Calculated properties

When NiHf4Ge (space group I422) is calculated with r2SCAN meta-GGA, the mean atomic volume is 18.6 Å³ per atom.

We ran r²SCAN+D3(BJ)-ATM on InPdHf (space group Cmcm) and found that its mean atomic volume is 18.8 Å³ per atom.

When NaLi2AsBr6 (space group R-3) is calculated with PBEsol+D3(BJ), the mean atomic volume is 24.7 Å³ per atom.

When Ti2ScNaO6 (space group R3) is calculated with r2SCAN meta-GGA, the mean atomic volume is 10.9 Å³ per atom.

We ran DFT (PBEsol) on TiHfPb2O6 (space group Imm2) and found that its mean atomic volume is 14.0 Å³ per atom.

We ran HSE06 hybrid DFT on Ir3BaB2 (space group P6/mmm) and found that its mean atomic volume is 14.1 Å³ per atom.

When Zr2TaRu6Sn3 (space group Cmmm) is calculated with HSE12s, the mean atomic volume is 16.3 Å³ per atom.

When Co2GdSi2 (space group I4/mmm) is calculated with DFT (PBEsol), the mean atomic volume is 14.4 Å³ per atom.

Measurements on SeOF2 (Pca21) at ambient pressure find a volume of 16.44 Å³/atom (diffraction). We ran r²SCAN+D3(BJ) on seleninyl difluoride (SeOF2) (space group P1) (under 1 GPa pressure) and found that its mean atomic volume is 15.3 Å³ per atom.

We ran DFT (PBEsol) on ScRuNiGa (space group F-43m) and found that its mean atomic volume is 13.9 Å³ per atom.

We ran HSE06 hybrid DFT on Sn2RuNiLa (space group I-4m2) and found that its mean atomic volume is 21.3 Å³ per atom.

Experimentally, KBH4 (P42/nmc) has a volume of 12.01 Å³/atom (diffraction). When α-potassium tetrahydridoborate (space group F-43m) is calculated with WC, the mean atomic volume is 11.5 Å³ per atom.

We ran DFT (PBEsol) on Lu2BaSe3 (space group P-3m1) and found that its mean atomic volume is 24.9 Å³ per atom.

Experiment gives AlN (P63mc) at ambient pressure a volume of 10.43 Å³/atom (diffraction). When aluminium nitride (AlN) (space group P42/mnm) (under 3 GPa pressure) is calculated with MEAM (force field) (remark: doubtful: it relaxed to a cell whose proportions differ from the given one's by over 8%), the mean atomic volume is 10.7 Å³ per atom.

We ran BEEF-vdW on ZnCdRb2P2 (space group P-6m2) and found that its mean atomic volume is 30.0 Å³ per atom.

Measurements on unstrained PbO2 (P42/mnm) find a volume of 13.88 Å³/atom (diffraction). We ran HSE06 hybrid DFT on plumbic oxide (PbO2) (space group I4/m) (uniaxially strained by -1.5% along [110]) and found that its mean atomic volume is 17.3 Å³ per atom.

Measurements on Pt (Fm-3m) find a volume of 15.08 Å³/atom (diffraction). When platinum (Pt) (space group I4/mmm) is calculated with rev-vdW-DF2, the mean atomic volume is 15.6 Å³ per atom.

We ran GFN1-xTB (tight binding) on beryllium selenide (BeSe) (space group P4/nmm) (uniaxially strained by +1% along [100]) and found that its mean atomic volume is 19.4 Å³ per atom.

When AgCuAl4 (space group P4/mmm) is calculated with DFT (PBEsol), the mean atomic volume is 17.0 Å³ per atom.

We ran r2SCAN meta-GGA on Sn2PbSi (space group I-42d) (+1% uniaxial strain along [110]) and found that its mean atomic volume is 32.4 Å³ per atom.

When Pt4InHf5 (space group C2/m) is calculated with HSEsol, the mean atomic volume is 20.6 Å³ per atom.

Measurements on NbO (Pm-3m) find a volume of 12.44 Å³/atom (diffraction). We ran PET-OMat-S (machine-learned potential) on niobium(II) oxide (NbO) (space group Pm-3m) and found that its mean atomic volume is 12.9 Å³ per atom.

When Sr3Na3AsSb2 (space group P-62m) (under 4.5 GPa pressure) is calculated with HSE06 hybrid DFT, the mean atomic volume is 27.3 Å³ per atom.

We ran PET-OMAD-S+D3(BJ) (machine-learned potential) on W2YLaN6 (space group Amm2) and found that its mean atomic volume is 13.9 Å³ per atom.

When AgTiZr (space group I4mm) (uniaxially strained by +2% along [100]) is calculated with PET-OMat-S (machine-learned potential), the mean atomic volume is 19.5 Å³ per atom.

When RuNbC (space group P3m1) is calculated with BEEF-vdW, the mean atomic volume is 13.0 Å³ per atom.

We ran MACE-MPA-0 (machine-learned potential) on Cu2NiSiO4 (space group P2/m) and found that its mean atomic volume is 10.5 Å³ per atom.

We ran HSE06 hybrid DFT on Pd2CuAs (space group Fm-3m) and found that its mean atomic volume is 14.4 Å³ per atom.

When BeO (P63mc) is measured, the volume is 6.90 Å³/atom (diffraction). We ran HSE06 hybrid DFT on BeO (space group F-43m) and found that its mean atomic volume is 6.8 Å³ per atom.

When HfZrSe2Te2 (space group C2/m) is calculated with HSE06+D3(BJ), the mean atomic volume is 26.2 Å³ per atom.

Experiment gives SrSe (Fm-3m) a volume of 30.23 Å³/atom (diffraction). We ran TM on SrSe (space group R3m) and found that its mean atomic volume is 30.6 Å³ per atom.

When GaGe5 (space group P-3m1) is calculated with PET-MAD-S 1.6 (machine-learned potential) (remark: doubtful: it relaxed to a cell whose proportions differ from the given one's by over 8%), the mean atomic volume is 18.9 Å³ per atom.